First-principles data

MEAM (force field) run on Mn-Co-Ni compound MnCo₄Ni₃ (P4̄m2, tetragonal) finished: volume per atom = 11.1 Å3/atom
DFT-PBE run on YLuO₃ (yttrium lutetium oxide) (P3m1, trigonal), (112̄0)-plane biaxial strain: -2% finished: volume per atom = 13.0 Å3/atom
DFT-PBE run on Cd2SSe (R-3m) finished: volume per atom = 22.2 Å3/atom
GFN1-xTB (tight binding) run on NbWMo₂Se₈ (niobium tungsten molybdenum selenide) (P3m1, trigonal), pressurized to 8 GPa finished: volume per atom = 17.0 Å3/atom
PET-OMat-S (machine-learned potential) run on Mg8S5Se3 (P3m1) finished: volume per atom = 24.5 Å3/atom
DFT-PBEsol run on BaPbTi₂O₆ (barium lead titanium oxide) (P4/mmm, tetragonal) finished: volume per atom = 12.3 Å3/atom
DFT-PBE run on ZrMoN2 (P-6m2) finished: volume per atom = 11.0 Å3/atom
DFT-PBE run on PZT 50/50 (Pmm2, orthorhombic), uniaxially strained by -2% along [001] finished: volume per atom = 14.2 Å3/atom
PET-OMat-S (machine-learned potential) run on sodium metasilicate (Cmc2₁, orthorhombic) finished: volume per atom = 13.3 Å3/atom; vs experiment: volume = 12.58 Å³/atom (diffraction)
non-SCC DFTB (tight binding) run on stishovite (silica) (P4₂/mnm, tetragonal), pressurized to 3 GPa finished: volume per atom = 7.4 Å3/atom; vs experiment: SiO2 (P42/mnm) at ambient pressure: volume = 7.75 Å³/atom (diffraction)
vdW-DF-cx run on Rb₃NbO₈ (rubidium niobium oxide) (I4̄2m, tetragonal) finished: volume per atom = 16.6 Å3/atom
DFT (r2SCAN) run on rock-salt ZnO (Fm-3m) finished: volume per atom = 9.7 Å3/atom; vs experiment: ZnO (P63mc): volume = 11.90 Å³/atom (293 K, diffraction)
PBE+D3(BJ) run on MgZnAsI (P3m1, trigonal) finished: volume per atom = 28.5 Å3/atom
MACE-MPA-0 (machine-learned potential) run on lutetium (P6₃/mmc, hexagonal) finished: volume per atom = 29.1 Å3/atom; vs experiment: volume = 29.50 Å³/atom (diffraction)
PET-OMat-S (machine-learned potential) run on TaGe₃ (tantalum germanide) (Pm3̄n, cubic) finished: volume per atom = 17.2 Å3/atom
vdW-DF run on PbSn4Te5 (I4/mmm) finished: volume per atom = 36.5 Å3/atom
DFT-PBEsol run on SrTiZn₆Ge₃ (strontium titanium zinc germanide) (P6̄, hexagonal) finished: volume per atom = 17.2 Å3/atom
MACE-MPA-0 (machine-learned potential) run on Sn₂Ge₃SiN₈ (C2/m, monoclinic), uniaxially strained by +1.6% along [100] finished: volume per atom = 11.1 Å3/atom
optB88-vdW run on ordered MoS₀.₅Te₁.₅ (Imm2, orthorhombic), (010)-plane biaxial strain: +0.5% finished: volume per atom = 25.6 Å3/atom
DFT-PBE run on AgCu₃O₂ (silver copper oxide) (Cmce, orthorhombic), uniaxially strained by +2% along [100] finished: volume per atom = 14.7 Å3/atom
DFT (r2SCAN) run on Ag-Cu-Sn compound AgCu₂Sn (P6̄m2, hexagonal) finished: volume per atom = 17.8 Å3/atom
DFT-PBE run on β-CoGa, uniaxially strained by -1.6% along [111] finished: volume per atom = 11.9 Å3/atom; vs experiment: unstrained CoGa (Pm-3m): volume = 11.98 Å³/atom (diffraction)
DFT-PBE run on Sr₂LaBiO₆ (strontium lanthanum bismuth oxide) (P4/mmm, tetragonal) finished: volume per atom = 17.6 Å3/atom
WC run on Hg₄Zn₄S₅Se₃ (Cm, monoclinic), uniaxially strained by +2% along [100] finished: volume per atom = 23.2 Å3/atom